## cubic BaFeO3 in Pm-3m, spins alternating (110) planes
GGA-PBE results
near-Fermi-level density of states (DOS, window half-width ≈ 0.4 eV): 0.259 states/eV per atom
highest spin magnetic moment among all atomic sites: 3.006 μB
energy difference E − E(FM start): 95.28 meV per Fe atom

## Ge7Si5 in P3m1
SevenNet-l3i5 (machine-learned potential) results
formation enthalpy: 0.0 eV atom⁻¹

## InSe (indium(II) selenide) in P63/mmc, on the lattice of InTe
MS2 results
near-Fermi-level density of states (DOS, window half-width ≈ 0.2 eV): 0.448 states/eV per atom

## Zn2La in Fd-3m
GGA-PBE results
formation enthalpy: -0.3 eV atom⁻¹
measured: Zn2La (Imma): formation enthalpy -101 kJ/mol, or -0.349 eV per atom (give or take 0.061, at 298 K, by solution calorimetry in tin)